According to r2SCAN+D3(BJ), a sheet of Ga2TeSe (two layers, parallel, Se over a hollow) has a binding energy per unit area between the two layers of 0.247 J m⁻². According to HSE06@PBE, a two-dimensional structure of WSTe (remark: doubtful) has an IP of 4.53 eV. At the BEEF-vdW level, NiCuSn4 (space group P4/mmm) shows an average DOS within approximately ±0.4 eV of the Fermi level of 0.402 states/eV per atom. At the DFT-r2SCAN level, monoclinic BiBa2SbO6 (space group C2/m) (superlattice with a 1 + 1 repeat) shows a volume per atom of 15.7 Å3/atom. Measurements on BiBa2SbO6 (C2/m) find a volume of 15.54 Å³/atom (diffraction).